Calculated properties

LaSbN2 [C2/c, No. 15]
functional: r²SCAN+rVV10 with independent particles and HSE06's gap
independent-particle electronic dielectric constant: 9.53
polarization-dependent absorption edge shift: 0.40 eV
photovoltaic efficiency limit for an absorber thickness of 500 nm: 13.8 %
α(589 nm): 3.80 per μm

PbSeO3 (lead selenite) [P21/m, No. 11]
functional: rev-vdW-DF2
density: 6.94 g/cc
energy above the convex hull of competing phases: -58 meV per atom
expt.: density 7.08 g/cm³ (monoclinic, X-ray density)

LiMg4Au5Ge5 [Imm2]
functional: r2SCAN
plasma frequency anisotropy ω_p,mid/ω_p,max along the principal axes: 0.95

GeIBr [F-43m]
functional: HSE06
calculated min. direct gap: 3.14 eV

RhBO3 [R-3c, No. 167], temperature: 300
functional: Boltzmann equation in r²SCAN
average κ_L (r2SCAN, 300 K): 63.1 W/m·K
minimum over directions of the lattice thermal conductivity κ_l at 300 K from r2SCAN Boltzmann transport: 58.19 W/m·K
lattice thermal conductivity anisotropy ratio κ_max/κ_min at 300 K (BTE, r2SCAN): 1.13
mean phonon Γ/ω at 300 K (r2SCAN BTE): 0.6 %
wave-like tunneling fraction of the lattice thermal conductivity at 300 K from the Boltzmann transport equation with r2SCAN: 1 %

LiCo2O4 [Imma, No. 74]
functional: r²SCAN+U
enthalpy of formation: -1.40 eV atom⁻¹

HgI (mercurous iodide) [R-3m, No. 166]
functional: HSE06+D3
calculated band gap: 2.39 eV
expt.: HgI (I4/mmm): band gap 2.37 eV (at 300 K, by optical absorption, on a single crystal)

ZrCoSn [P-62m]
functional: r2SCAN
magnetization M: 0.00 μ_B/atom